DFT results

Formula; Space group; System; Theory; Remark; Result; experiment
HgS; P63mc; -; PBEsol; without LO-TO splitting; highest zone-center phonon frequency 285 cm-1; HgS (P3121): highest zone-centre phonon = 342 cm⁻¹ (Raman and infrared spectroscopy)
KRb3Ag4Se4; I4mm; +5.4% shear strain between [001] and [110]; HSE06; -; "mean distance to the nearest neighbour 2.999 Å; shortest distance from K to its first shell of neighbours 3.360 Å; longest distance from K to its first shell of neighbours 3.481 Å"; -
hexagonal Zr4Al5B3; P-6m2; -; HSE06; -; volume 15.1 Å³/atom; -
rhombohedral lutetium(III) selenide (Lu2Se3); R-3c; -; HSE12; -; volume 27.4 Å³/atom; -
tetragonal SrAgSn3; I4mm; -; MACE-MPA-0 (machine-learned potential); without LO-TO splitting; highest zone-center phonon frequency 159 cm-1; -
cubic Ba2SrCa; F-43m; -; HISS+SOC; doubtful; mean Fermi velocity 2.520 10⁵ m/s; -
beta-zirconium monosilicide; Cmcm; +1.2% uniaxial strain along [010]; r2SCAN; -; "density of states within about 0.2 eV of the Fermi level 0.272 states/eV per atom; mean Fermi velocity 5.177 10⁵ m/s; energy relative to the unstrained cell 2.389 meV/atom; uniaxial stress, positive in tension 3.576 GPa"; -
tetragonal ScNb2Mn3; P4/mmm; at 4 GPa; MACE-MPA-0 (machine-learned potential); -; lowest optical phonon at the zone centre (negative if imaginary) 90.15 cm⁻¹; -
BaCaGe2O6; Fm-3m; -; SCAN; -; formation energy -2.39 eV/atom; -
monoclinic Nb2TaMo3; P2/m; -; PBEsol; -; volume 16.3 Å³/atom; -
cubic PtPdSi; F-43m; -; r2SCAN; -; formation energy -0.72 eV/atom; -
orthorhombic LaNi4Al; Cmmm; -; PBEsol; -; "electron-phonon coupling constant λ 0.173; electrons' mean free path at 300 K 11.13 nm"; -